Simulation summary

Crystal, Space group, Case, Method, Result, experiment
hexagonal LuCl, "P6̄m2, hexagonal", temperature: 300, Boltzmann equation in r2SCAN, average phonon linewidth-to-frequency ratio at 300 K from the Boltzmann transport equation with r2SCAN 4.14 %; r2SCAN BTE coherent share of κ_lat at 300 K 1.06 %, -
orthorhombic Sr₃PdO₄, "Pnma, orthorhombic", -, r2SCAN+rVV10, formation energy -2.43 eV/atom, -
hexagonal Zr₃Mo₃SiC₅, "P6₃mc, hexagonal", -, DFT (r2SCAN), ρ_calc 7.30 g/cm3; E_compound − E_competing phases 96 meV atom⁻¹; atomization energy per atom 6.92 eV/atom; total density of states (TDOS) at E_F 0.28 per eV per atom, -
triclinic HgSi₂O₅, "P1̄, triclinic", -, "r2SCAN0, of the electrons alone, at long wavelengths", index of refraction 1.581; linear birefringence 0.062, -
tetragonal Zr₂Al₅Si, "P4̄m2, tetragonal", (1 1 2) surface plane, DFT (r2SCAN), electron work function 3.99 eV, -
rhombohedral Mg₃N₂, "R3̄c, rhombohedral", temperature: 300, DFT-PBEsol, "c-axis lattice thermal conductivity at 300 K (BTE, PBEsol) 15.54 W/(m·K)", -
rhombohedral Li₄IrGa₂, "R3̄m, rhombohedral", (0001) surface plane, DFT (r2SCAN), surface formation energy 0.52 J m⁻², -
tetragonal Ti₂Pd₂In, "P4/mbm, tetragonal", -, DFT (r2SCAN), formation energy -0.54 eV/atom, -
cubic LiZr₃N₄, "Pm3̄m, cubic", -, DFT (r2SCAN), ρ_calc 6.10 g/cm3; E_compound − E_competing phases 43 meV atom⁻¹; atomization energy per atom 6.45 eV/atom; total density of states (TDOS) at E_F 0.13 per eV per atom, -
rhombohedral KIrTe₂, "R3̄m, rhombohedral", -, r2SCAN+rVV10, ρ_calc 7.29 g/cm3; atomization energy per atom 3.97 eV/atom, -
monoclinic K₈Ba₄Y₄Se₁₁SI₃Br, "P2₁/m, monoclinic", -, "r2SCAN with the gap of HSE06, with independent particles", extinction coefficient k of the film at 193 nm 1.19; refractive index n of the film at 193 nm 2.28, -
GaF3, R-3c, -, DFT (r2SCAN), V/N 11.5 A^3/atom, "volume = 11.77 Å³/atom (293 K, diffraction)"
tetragonal PtS, "P4₂/m, tetragonal", -, DFT (r2SCAN), highest principal lattice thermal conductivity (LTC) at 300 K from an r2SCAN phonon BTE calculation 32.77 W/(m·K), -
orthorhombic V₃NiB₅, "Cmcm, orthorhombic", -, "phonons alone in r2SCAN, at 300 K", "electron λ_mfp (300 K, r2SCAN) 6.7 nm", -
orthorhombic Cu₂SiTe₂Se, "Cmc2₁, orthorhombic", -, HSE06 with spin-orbit coupling, "E_g,dir − E_g (HSE06+SOC) 0.17 eV; HSE06 energy gap without minus with spin-orbit interaction 0.06 eV", -
TiNi11Be8, P4/mmm, "(115) surface, no spin", DFT (r2SCAN), surface formation energy 2.51 J m⁻², -